Formula, Space group, Case, Method, Remark, Result, experiment
trigonal ordered Sn0.5Ge0.5, P-3m1, -, optB88-vdW, -, volume 31 Å³ per atom, -
tetragonal MnFe2Ni, I4/mmm, +1% biaxial strain in the (001) plane, DFT (r2SCAN), doubtful: it relaxed to a cell whose proportions differ from the given one's by over 8%, volume 12 Å³ per atom, -
alpha-tin monosulfide, -, -1% uniaxial strain along [001], DFT (LDA), -, calculated band gap 0.9 eV, "unstrained SnS (orthorhombic, Pnma): band gap 1.07 eV (ceramic)"
AlB2-type yttrium diboride, P6/mmm, -, rev-vdW-DF2, -, calculated band gap 0.0 eV, "band gap 0 eV (metallic, no gap)"
rhombohedral ordered HgSe0.4Te0.6, R3m, -, mTASK, -, calculated band gap 0.0 eV, -
orthorhombic Hf2N2Se, Immm, -, DFT-PBEsol, -, density 8.918 g/cm³; mean distance to the nearest neighbour 2.248 Å; lattice constant a 3.561 Å; lattice constant b 4.109 Å; lattice constant c 11.81 Å; mean distance from the Se site to its 4 nearest neighbours 2.751 Å, -
trigonal ordered SnS1.25Te0.75, P3m1, -, r²SCAN+D3(BJ), -, bulk modulus 31 GPa, -
tetragonal Y3Zn2In, P4/mmm, -, DFT-PBEsol, -, bulk modulus 66 GPa, -
orthorhombic TiCoCuAl, Pmmm, -, DFT (r2SCAN), -, density 6.403 g/cm³; mean distance to the nearest neighbour 2.507 Å; lattice constant a 2.935 Å; lattice constant b 4.065 Å; lattice constant c 4.288 Å; mean distance from the Cu site to its 14 nearest neighbours 2.722 Å, -
monoclinic FeCoSn2Si2, C2, -, DFT (LDA), -, density of states within about 0.4 eV of the Fermi level 0.701 states/eV per atom, -
monoclinic Cu2ZnIn2Se5, Cm, -, hybrid DFT (HSE06), -, calculated band gap 0.7 eV, -
tetragonal Cs2SrF4, I4/mmm, at 1 GPa, DFT (r2SCAN), -, volume 23 Å³ per atom, -
monoclinic ordered Hg0.6Zn0.4S0.2Te0.8, Cm, -, DFT-PBEsol, -, shear modulus (Hill average) 17.80 GPa; Young's modulus (Hill average) 47.44 GPa; Poisson's ratio (Hill average) 0.333; longitudinal speed of sound in a polycrystal 3.156 km/s; transverse speed of sound in a polycrystal 1.580 km/s; elastic Debye temperature 170.4 K, -
monoclinic Lu2TiCo3, P2/m, -, DFT-PBEsol, -, net moment 0.2 μB per atom, -
cubic CdHfF6, Fm-3m, -, hybrid DFT (HSE06), -, density 4.451 g/cm³; mean distance to the nearest neighbour 2.021 Å; lattice constant a 8.454 Å; mean distance from the Cd site to its 6 nearest neighbours 2.238 Å, -
orthorhombic ordered CdS0.6Se0.2Te0.2, Imm2, -, DFT (r2SCAN), doubtful, hole mass (harmonic mean over directions) 0.610 m_e, -
tetragonal ordered NiIn0.25Al0.75, P4/mmm, -, PET-OMat-S (machine-learned potential), -, shear modulus (Hill average) 62.89 GPa; Young's modulus (Hill average) 164.6 GPa; elastic constant C11 185.5 GPa; elastic constant C12 127.3 GPa; elastic constant C13 113.4 GPa; elastic constant C33 208.0 GPa, -
tetragonal MgZnCdSnSe4, I-4, -, TASK, -, hole mass (harmonic mean over directions) 1.148 m_e, -
cubic Ag3Al, Pm-3m, -, DFT (r2SCAN), -, resistivity at 300 K 6 μΩ cm, "Ag3Al (P4332): resistivity 36.4 μΩ cm (298 K, printed as conductivity)"
hexagonal CaRh3InGe, P-6m2, -, DFT-PBEsol, -, "resistivity times mean free path, ρλ (along c) 5.314 10⁻¹⁶ Ω m²; Poisson's ratio (Hill average) 0.326; longitudinal speed of sound in a polycrystal 4.952 km/s; transverse speed of sound in a polycrystal 2.517 km/s; elastic Debye temperature 319.3 K", -
tetragonal InSe (indium monoselenide), I4/mmm, -, r²SCAN+D3(BJ), -, energy of formation -0.6 eV per atom, InSe (phase not stated): formation enthalpy -28 kcal/mol (298 K)
orthorhombic Zn2PtAg, Pmmm, -, DFT-PBEsol, -, resistivity at 300 K 7 μΩ cm, -
rhombohedral Mg2B, R-3m, -, r²SCAN+D3(BJ), -, energy of formation -0.1 eV per atom, -
BaSe, R3m, -, GW (G₀W₀@HSE06), -, calculated band gap 3.5 eV, BaSe (Fm-3m): band gap 3.58 eV